With LDA, we obtain for the (10-10) face of trigonal Pb3Sn3S2Se4 (space group P-3m1, No. 164) (10.9 Å film) a calculated Eg (direct) of 0.470 eV.

Calculations on Zr_Hf (site 2 of 2) in hexagonal Hf4GaGeC2 (space group P-6m2, No. 187) (1 in 16) with PBEsol yield a near-Fermi-level density of states (DOS, window half-width ≈ 0.4 eV) of 0.316 states/eV per atom.

Calculations on the (100) face of tetragonal Pb4SnS5 (space group I4/m, No. 87) (13.9 Å film) with r2SCAN+rVV10 yield a calculated Eg (direct) of 0.362 eV.

Calculations on tetragonal Hf2Sn (space group I4/mmm, No. 139) with r²SCAN yield an enthalpy of formation of -0.3 eV atom⁻¹.

Calculations on the (001) face of tetragonal Ta2Rh2In (space group I4/mmm, No. 139) (8.4 Å film) with HISS yield a near-Fermi-level density of states (DOS, window half-width ≈ 0.2 eV) of 0.803 states/eV per atom.

Calculations on neutral Va_Y (site 1 of 3) in rhombohedral Y5Zr3N8 (space group R-3m, No. 166) (32-atom cell, from the pure elements) with PBEsol yield a ΔEf of 5.5 eV.

Calculations on tetragonal Ba2PbRuO6 (space group I4/m, No. 87) with r2SCAN+rVV10 yield a near-Fermi-level density of states (DOS, window half-width ≈ 0.4 eV) of 0.139 states/eV per atom, a DOS spin polarization near EF of 2.43 % and a maximum atom-resolved spin moment of 1.838 μ_B.

With evGW@r2SCAN, we obtain for Mg_Ca (6-fold site) in rhombohedral Ca4PdO6 (space group R-3c, No. 167) (1 in 16) a calculated max. energy gap near EF of 4.651 eV and a calculated E_gap (HOMO-LUMO) of 4.651 eV.

Calculations on neutral As_Al (site 3 of 5) in orthorhombic ordered In0.125Al0.875As (space group Pmm2, No. 25) (32-atom cell) with B3PW91 yield a calculated E_gap (HOMO-LUMO) of 0.803 eV.

In experiments on PbHfO3 (perovskite, Pbam), the band gap is 3.4 eV (optical measurement). Calculations on monoclinic PbHfO3 (space group P2_1/m, No. 11) with LDA yield a calculated band gap of 2.5 eV.

With PBEsol, we obtain for the (010) face of orthorhombic TlF (space group Pmmn, No. 59) (8.9 Å film) an ionisation energy of 5.6 eV.

Calculations on cubic Pd (space group Fm-3m, No. 225) with r²SCAN yield a near-Fermi-level density of states (DOS, window half-width ≈ 0.4 eV) of 1.758 states/eV per atom.

With optB88-vdW, we obtain for a neutral Pb vacancy (site 2 of 2) in Pb4CdS5 (space group Immm) (30-atom cell, from the pure elements) (remark: doubtful: it includes the strain energy of another functional's geometry) a ΔEf of 2.7 eV.

With PBEsol+DMFT, we obtain for Ni substituting for Cu (site 4 of 4) in CoCu (space group P3m1) (25% Ni) a largest paramagnetic-state d-shell local moment at long times of 0.844 μ_B and a maximum equal-time d-shell moment of 1.630 μ_B.

Calculations on the (001) face of cubic AgAl (space group Fd-3m, No. 227) (8.0 Å film) with HISS (remark: doubtful: it includes the strain energy of another functional's geometry) yield a surface energy of 1.1 J/m².

With r²SCAN, we obtain for neutral Va_Zr (site 2 of 2) in monoclinic Zr2Ti3NbN6 (space group Pm, No. 6) (24-atom cell, from the pure elements) a ΔEf of 3.0 eV.

With PBEsol, we obtain for the (100) surface of Pd3Sn (space group I4/mmm) (6.1 Å film) a near-Fermi-level density of states (DOS, window half-width ≈ 0.2 eV) of 0.429 states/eV per atom.

Calculations on orthorhombic ordered Hf2TiSi0.5Ge1.5 (space group Amm2, No. 38) with PET-OMat-S (machine-learned potential) yield a K0 of 136 GPa.

Calculations on a sheet of In2Al2S3Se with TPSS yield an average electron effective mass of 0.81 m0.

With PBEsol, we obtain for orthorhombic Zr8Zn7Cu (space group Cmmm, No. 65) (middle pair) (remark: doubtful) a pair association energy (negative favors association) of 0.019 eV.

Calculations on Al_In in hexagonal Sc3Rh2In3 (space group P-62m, No. 189) (1 in 9) with r²SCAN yield a substitution energy E_sub of 0.1 eV.

Calculations on Sr substituting for Ba in Ba3Cr2S6 (space group R-3c) (1 in 12) with r2SCAN+rVV10 (remark: not the ground state; doubtful: it includes the strain energy of another functional's geometry) yield a substitution energy E_sub of 0.2 eV.

With LDA, we obtain for neutral Va_As (site 3 of 3) in monoclinic ordered InP0.125As0.375Sb0.5 (space group Pm, No. 6) (32-atom cell, from the pure elements) (remark: doubtful: it includes the strain energy of another functional's geometry) a ΔEf of 2.5 eV.

With r²SCAN, we obtain for monoclinic Ni3PdAu3In2 (space group Cm, No. 8) a mean atomic volume of 15 Å^3/atom.